Simulation summary

Compound	Space group	System	Functional	Remark	Highest zone-center phonon frequency [cm⁻¹]	experimental value
LuTlTe₂	R3̄m	-	DFT (PBEsol)	without LO-TO splitting	139	-
L12 ZrPt₃	-	biaxial ε∥ = -1.5%, (001) plane	DFT (r2SCAN)	without LO-TO splitting	182	-
Ni2GeO6	C2/m	on the lattice of Pd2GeO6	r²SCAN+rVV10	without LO-TO splitting	588	-
Ti2Ru3Al	P4/mmm	+2.4% biaxial strain in the (001) plane	DFT (PBEsol)	without LO-TO splitting	372	-
CuGa₂AsS₂	I4̄m2	uniaxial strain ∥ [100]: -1%	DFT (r2SCAN)	without LO-TO splitting	352	-
CsAgC₂	P4/mmm	-	DFT-LDA	without LO-TO splitting	2024	CsAgC2 (P42/mmc): highest zone-centre phonon 1965 cm⁻¹ (powder, Raman)
ordered Ga₀.₂₅Al₀.₇₅P₀.₅As₀.₅	Pmm2	-	DFT (r2SCAN)	without LO-TO splitting	447	-
Sc₂Pd₃In₂	R3̄m	-	DFT (PBEsol)	without LO-TO splitting	228	-
MgPt₂In	P4/mmm	-	PET-MAD-S 1.6 (machine-learned potential)	without LO-TO splitting	275	-
BeCdSi₂Bi₄	I4̄	-	DFT (PBEsol)	without LO-TO splitting	408	-
germanium disulfide	I4̄2d	biaxial ε∥ = +1.2%, (110) plane	DFT (PBEsol)	without LO-TO splitting	393	-
C2HgN2S2	C2/m	at 0.5 GPa	rVV10	without LO-TO splitting	2063	C2HgN2S2 (C2/m) at ambient pressure: highest zone-centre phonon 2112 cm⁻¹ (Raman spectroscopy)
Sr₂HfO₄	Pbam	biaxial ε∥ = +3%, (001) plane	DFT (PBEsol)	without LO-TO splitting	600	-
Ge₂BiSbTe₅	Cm	-	MACE-MPA-0 (machine-learned potential)	without LO-TO splitting	157	-
Hg5SSeTe3	R3m	-	Stillinger-Weber (force field)	without LO-TO splitting	319	-
Zr₂As	I4/mmm	+2% axial strain along [001] at fixed cross-section	PET-OMAD-S (machine-learned potential)	without LO-TO splitting	279	-
MoSi2-type Ti2Pd	I4/mmm	-0.75% uniaxial strain along [100]	PET-OMAD-S (machine-learned potential)	without LO-TO splitting	311	-
In₃C₂	R3̄m	-	hybrid DFT (HSE06)	without LO-TO splitting	410	-
CuAu2AgIn	P3m1	-	SevenNet-0 (machine-learned potential)	without LO-TO splitting	173	-
Cd₃Sn₃Se₂Te₄	C2/m	with the lattice vectors of Pb₃Sn₃Se₂Te₄	DFT (r2SCAN)	without LO-TO splitting	142	-
Rb₂AuCl	Cmcm	uniaxial strain ∥ [010]: -2.4%	hybrid DFT (HSE06)	without LO-TO splitting	156	-
In2Ga5Sb4As3	Cm	-	DFT (r2SCAN)	without LO-TO splitting	244	-
Ti₃Pt₄	I4/mmm	uniaxial strain ∥ [100]: -1.6%	DFT (PBEsol)	without LO-TO splitting	268	-
Li₂PdH₆	Fm3̄m	-	DFT (r2SCAN)	without LO-TO splitting	2041	-